First-principles data

rVV10 run on cubic scandium sesquioxide finished: E_form = -3.8 eV/atom; vs lab value: formation enthalpy = -1918.8 kJ/mol (298 K)
LAK run on mohite (dicopper tin trisulfide) finished: E_form = -0.5 eV/atom; vs lab value: formation enthalpy = -263.8 kJ/mol, or -0.4557 eV/atom (powder, measured enthalpy of 2CuS + SnS reaction)